Formula & Symmetry & System & Functional & Remark & Result & measured \\
\hline
monoclinic IrCo & C2/m & - & MACE-MPA-0 (machine-learned potential) & - & Hill shear modulus 144.6 GPa; E$_{Hill}$ 368.8 GPa; ν$_{VRH}$ 0.275; speed of sound (longitudinal, polycrystalline) 5.348 km/s; transverse elastic wave velocity in the polycrystal 2.978 km/s; Debye characteristic temperature from elastic data 422.2 K & - \\
cubic ZnTe & F$\bar{4}$3m & - & PBEsol+D3(BJ)+SOC & - & Hill shear modulus 24.57 GPa; E$_{Hill}$ 64.21 GPa; second-order elastic constant C$_{11}$ 76.10 GPa; second-order elastic constant C$_{12}$ 45.06 GPa; second-order elastic constant C$_{44}$ 33.43 GPa & shear modulus = 23.4 GPa, Young's modulus = 61.1 GPa, C11 = 73.7 GPa, C12 = 40.78 GPa (cubic, single crystal, 298 K, constant E), C44 = 31.15 GPa (cubic, single crystal, 298 K, constant E) \\
SiO2 & P6222 & - & CHGNet 0.3.0 (machine-learned potential) & - & Hill shear modulus 33.01 GPa; E$_{Hill}$ 91.36 GPa; ΔE (vs. P3121 phase) 0.79 meV/atom; ν$_{VRH}$ 0.384; speed of sound (longitudinal, polycrystalline) 8.606 km/s; transverse elastic wave velocity in the polycrystal 3.735 km/s & shear modulus = 41.5 GPa (beta quartz), Young's modulus = 99.1 GPa (high quartz, high-temperature phase), Poisson's ratio = 0.194 (beta quartz), longitudinal speed of sound = 6.964 km/s (β-quartz, single crystal, 1000 K, Hill average from single-crystal constants, resonance), transverse speed of sound = 4.015 km/s (β-quartz, single crystal, 1000 K, Hill average from single-crystal constants, resonance) \\
rhombohedral ordered Mg$_{0.5}$Zn$_{0.5}$SiO$_3$ & R3 & - & rigid-ion Morse (force field) & - & Hill shear modulus 78.39 GPa; E$_{Hill}$ 207.2 GPa; second-order elastic constant C$_{11}$ 369.4 GPa; second-order elastic constant C$_{12}$ 160.0 GPa; second-order elastic constant C$_{13}$ 82.17 GPa; second-order elastic constant C$_{33}$ 364.0 GPa & - \\
Cs & Im-3m & - & PET-MAD-S 1.6 (machine-learned potential) & - & Hill shear modulus 1.18 GPa; E$_{Hill}$ 2.90 GPa; second-order elastic constant C$_{11}$ 4.62 GPa; second-order elastic constant C$_{12}$ 0.37 GPa; second-order elastic constant C$_{44}$ 0.78 GPa; ν$_{VRH}$ 0.229 & shear modulus = 0.67 GPa (bcc, 298 K, annealed), Young's modulus = 1.7 GPa (bcc, 298 K), C11 = 2.47 GPa (bcc), C12 = 2.16 GPa (bcc, C' extrapolated to 4.2 K from 63-78 K data), C44 = 1.48 GPa (bcc, single crystal, 78 K), Poisson's ratio = 0.3 (bcc) \\
orthorhombic PdAuSn$_8$ & C222 & - & PBEsol & - & Hill shear modulus 22.87 GPa; E$_{Hill}$ 61.44 GPa & - \\
CuAu-ordered Ga2PAs & P-4m2 & on the lattice of Al2PAs & LDA & - & Hill shear modulus 50.44 GPa; E$_{Hill}$ 124.4 GPa; second-order elastic constant C$_{11}$ 154.0 GPa; second-order elastic constant C$_{12}$ 25.58 GPa; second-order elastic constant C$_{13}$ 53.93 GPa & - \\
tetragonal ordered Na$_{0.5}$Li$_{0.5}$CuSe & P4mm & - & WC & - & Hill shear modulus 20.08 GPa; E$_{Hill}$ 51.90 GPa; second-order elastic constant C$_{11}$ 99.17 GPa; second-order elastic constant C$_{12}$ 10.04 GPa; second-order elastic constant C$_{13}$ 29.36 GPa & - \\
Pb3HfZrSnO9 & P3m1 & - & MACE-MPA-0 (machine-learned potential) & - & Hill shear modulus 58.58 GPa; E$_{Hill}$ 151.8 GPa; second-order elastic constant C$_{11}$ 225.9 GPa; second-order elastic constant C$_{12}$ 91.47 GPa; second-order elastic constant C$_{13}$ 73.73 GPa; second-order elastic constant C$_{33}$ 190.3 GPa & - \\
CaLu2ZrCu4 & R-3m & - & MACE-MPA-0 (machine-learned potential) & - & Hill shear modulus 33.71 GPa; E$_{Hill}$ 86.65 GPa; second-order elastic constant C$_{11}$ 126.7 GPa; second-order elastic constant C$_{12}$ 51.69 GPa; second-order elastic constant C$_{13}$ 41.96 GPa; second-order elastic constant C$_{33}$ 91.30 GPa & - \\
LiGaTe2 & R-3m & - & PET-OMAD-S (machine-learned potential) & - & Hill shear modulus 19.50 GPa; E$_{Hill}$ 49.84 GPa; second-order elastic constant C$_{11}$ 68.79 GPa; second-order elastic constant C$_{12}$ 31.07 GPa; second-order elastic constant C$_{13}$ 20.81 GPa; second-order elastic constant C$_{33}$ 57.45 GPa & - \\
hexagonal CdTe & P6$_3$/mmc & - & MACE-MPA-0 (machine-learned potential) & - & Hill shear modulus 9.17 GPa; E$_{Hill}$ 25.91 GPa; energy relative to wurtzite 205.5 meV/atom; ν$_{VRH}$ 0.414; speed of sound (longitudinal, polycrystalline) 3.013 km/s; transverse elastic wave velocity in the polycrystal 1.156 km/s & CdTe (F-43m): shear modulus = 14.2 GPa, Young's modulus = 36.5 GPa, Poisson's ratio = 0.4, longitudinal speed of sound = 3.08 km/s; CdTe (zincblende, F-43m): transverse speed of sound = 1.7 km/s (300 K) \\
orthorhombic FeCo$_2$Ga & Cmmm & - & SevenNet-0 (machine-learned potential) & - & Hill shear modulus 42.15 GPa; E$_{Hill}$ 116.8 GPa; ν$_{VRH}$ 0.386; speed of sound (longitudinal, polycrystalline) 5.146 km/s; transverse elastic wave velocity in the polycrystal 2.217 km/s; Debye characteristic temperature from elastic data 327.7 K & - \\
trigonal ordered ZnSe$_{0.5}$Te$_{0.5}$ & P3m1 & - & Stillinger-Weber (force field) & - & Hill shear modulus 32.74 GPa; E$_{Hill}$ 86.17 GPa; second-order elastic constant C$_{11}$ 132.4 GPa; second-order elastic constant C$_{12}$ 63.28 GPa; second-order elastic constant C$_{13}$ 49.13 GPa; second-order elastic constant C$_{33}$ 118.7 GPa & - \\
cubic CuNi$_7$ & Fm$\bar{3}$m & - & MACE-MPA-0 (machine-learned potential) & - & Hill shear modulus 89.13 GPa; E$_{Hill}$ 232.8 GPa; second-order elastic constant C$_{11}$ 268.1 GPa; second-order elastic constant C$_{12}$ 165.3 GPa; second-order elastic constant C$_{44}$ 128.8 GPa; ν$_{VRH}$ 0.306 & - \\
monoclinic HfTaGe$_2$Si$_2$ & C2 & - & MACE-MPA-0 (machine-learned potential) & - & Hill shear modulus 105.8 GPa; E$_{Hill}$ 263.2 GPa & - \\
tetragonal CdZrO$_2$Se & P4/mmm & - & PET-OMat-S (machine-learned potential) & - & Hill shear modulus 43.85 GPa; E$_{Hill}$ 113.2 GPa; second-order elastic constant C$_{11}$ 317.2 GPa; second-order elastic constant C$_{12}$ 74.01 GPa; second-order elastic constant C$_{13}$ 19.92 GPa; second-order elastic constant C$_{33}$ 97.47 GPa & - \\
orthorhombic TaOTe & Cmmm & - & MACE-MPA-0 (machine-learned potential) & - & Hill shear modulus 37.73 GPa; E$_{Hill}$ 102.4 GPa; ν$_{VRH}$ 0.357; speed of sound (longitudinal, polycrystalline) 4.207 km/s; transverse elastic wave velocity in the polycrystal 1.985 km/s; Debye characteristic temperature from elastic data 250.3 K & - \\
Cd3Ag2Cu7 & P-4m2 & - & PET-OMat-S (machine-learned potential) & - & Hill shear modulus 29.13 GPa; E$_{Hill}$ 79.73 GPa; second-order elastic constant C$_{11}$ 118.2 GPa; second-order elastic constant C$_{12}$ 96.50 GPa; second-order elastic constant C$_{13}$ 89.14 GPa; second-order elastic constant C$_{33}$ 124.6 GPa & - \\
K2MgSnF6 & C2/m & - & PET-OMat-S+D3(BJ) (machine-learned potential) & - & Hill shear modulus 19.92 GPa; E$_{Hill}$ 52.34 GPa; ν$_{VRH}$ 0.314; speed of sound (longitudinal, polycrystalline) 4.548 km/s; transverse elastic wave velocity in the polycrystal 2.368 km/s; Debye characteristic temperature from elastic data 315.2 K & - \\
KYHf2O6 & P4/mmm & - & MACE-MPA-0 (machine-learned potential) & - & Hill shear modulus 84.21 GPa; E$_{Hill}$ 216.2 GPa; second-order elastic constant C$_{11}$ 303.0 GPa; second-order elastic constant C$_{12}$ 80.46 GPa; second-order elastic constant C$_{13}$ 96.23 GPa; second-order elastic constant C$_{33}$ 356.4 GPa & - \\
cubic TaRu$_3$ & Pm$\bar{3}$m & - & PET-MAD-S 1.6 (machine-learned potential) & - & Hill shear modulus 80.71 GPa; E$_{Hill}$ 217.5 GPa; second-order elastic constant C$_{11}$ 280.5 GPa; second-order elastic constant C$_{12}$ 215.4 GPa; second-order elastic constant C$_{44}$ 145.7 GPa; ν$_{VRH}$ 0.347 & - \\
tetragonal ordered Sn$_{0.5}$Ge$_{0.25}$Si$_{0.25}$ & P$\bar{4}$m2 & - & PBE+D3(BJ) & doubtful & Hill shear modulus 31.21 GPa; E$_{Hill}$ 77.47 GPa; second-order elastic constant C$_{11}$ 96.78 GPa; second-order elastic constant C$_{12}$ 17.68 GPa; second-order elastic constant C$_{13}$ 34.94 GPa; second-order elastic constant C$_{33}$ 79.92 GPa & - \\
Ba₂RuSnO₆ & P4/mmm & - & MACE-MPA-0 (machine-learned potential) & - & Hill shear modulus 74.04 GPa; E$_{Hill}$ 189.2 GPa; second-order elastic constant C$_{11}$ 231.4 GPa; second-order elastic constant C$_{12}$ 99.11 GPa; second-order elastic constant C$_{13}$ 95.96 GPa; second-order elastic constant C$_{33}$ 231.5 GPa & - \\
monoclinic ordered Mg$_{0.25}$Cd$_{0.25}$Zn$_{0.5}$O & Pm & - & MACE-MPA-0 (machine-learned potential) & - & Hill shear modulus 31.88 GPa; E$_{Hill}$ 87.02 GPa; ν$_{VRH}$ 0.365; speed of sound (longitudinal, polycrystalline) 5.397 km/s; transverse elastic wave velocity in the polycrystal 2.490 km/s; Debye characteristic temperature from elastic data 351.8 K & - \\
monoclinic ordered Mg$_{0.25}$Zn$_{0.75}$Se & Pm & - & MACE-MPA-0 (machine-learned potential) & - & Hill shear modulus 21.71 GPa; E$_{Hill}$ 57.26 GPa; ν$_{VRH}$ 0.319; speed of sound (longitudinal, polycrystalline) 4.252 km/s; transverse elastic wave velocity in the polycrystal 2.192 km/s; Debye characteristic temperature from elastic data 251.1 K & - \\
orthorhombic CrTiCN & Pmmm & - & PET-OMat-S (machine-learned potential) & - & Hill shear modulus 129.9 GPa; E$_{Hill}$ 322.5 GPa; ν$_{VRH}$ 0.241; speed of sound (longitudinal, polycrystalline) 8.330 km/s; transverse elastic wave velocity in the polycrystal 4.862 km/s; Debye characteristic temperature from elastic data 757.8 K & - \\
fluorite-type SnO$_2$ & Fm$\bar{3}$m & - & PBEsol & - & Hill shear modulus 63.06 GPa; E$_{Hill}$ 171.9 GPa; second-order elastic constant C$_{11}$ 507.5 GPa; second-order elastic constant C$_{12}$ 59.17 GPa; second-order elastic constant C$_{44}$ 16.67 GPa; ν$_{VRH}$ 0.363 & SnO2 (P42/mnm): shear modulus = 101.7 GPa, Young's modulus = 262 GPa (single crystal, Voigt-Reuss-Hill average of ultrasonic elastic constants), Poisson's ratio = 0.291 (polycrystal, 293 K) \\
rocksalt ZrN & Fm$\bar{3}$m & - & PET-OMat-S (machine-learned potential) & - & Hill shear modulus 129.1 GPa; E$_{Hill}$ 328.1 GPa; second-order elastic constant C$_{11}$ 485.1 GPa; second-order elastic constant C$_{12}$ 115.6 GPa; second-order elastic constant C$_{44}$ 101.2 GPa & shear modulus = 159 GPa (NaCl type), Young's modulus = 392 GPa (polycrystal, sound velocity), C11 = 471 GPa (295 K, neutron scattering), C12 = 88 GPa (295 K, neutron scattering), C44 = 138 GPa (rock salt) \\
trigonal ordered Cd$_{0.5}$Zn$_{0.5}$S$_{0.75}$Te$_{0.25}$ & P3m1 & - & PBE & doubtful & Hill shear modulus 14.59 GPa; E$_{Hill}$ 39.97 GPa; second-order elastic constant C$_{11}$ 66.35 GPa; second-order elastic constant C$_{12}$ 45.38 GPa; second-order elastic constant C$_{13}$ 34.06 GPa; second-order elastic constant C$_{33}$ 102.1 GPa & - \\
L12 PtNi$_3$ & Pm$\bar{3}$m & in the PtCu$_3$ lattice & EAM (force field) & - & Hill shear modulus 61.04 GPa; E$_{Hill}$ 164.4 GPa; second-order elastic constant C$_{11}$ 224.8 GPa; second-order elastic constant C$_{12}$ 155.2 GPa; second-order elastic constant C$_{44}$ 88.88 GPa; ν$_{VRH}$ 0.346 & - \\
CaZrPd2Pb & Cmmm & - & PET-OMAD-S (machine-learned potential) & - & Hill shear modulus 31.96 GPa; E$_{Hill}$ 85.16 GPa & - \\